Ba2 La1 O6 Ta1 (C2/m, No. 12) / GGA-PBEsol / calculated smallest direct gap 3.719 eV
S1 Se1 W1 (P-3m1, No. 164), -0.8% isotropic strain within the (0001) plane / GFN1-xTB (tight binding) / calculated smallest direct gap 2.200 eV; vs expt.: S1 Se1 W1 (alloy, P63/mmc): optical gap = 1.77 eV (1 layer, micro-photoluminescence peak)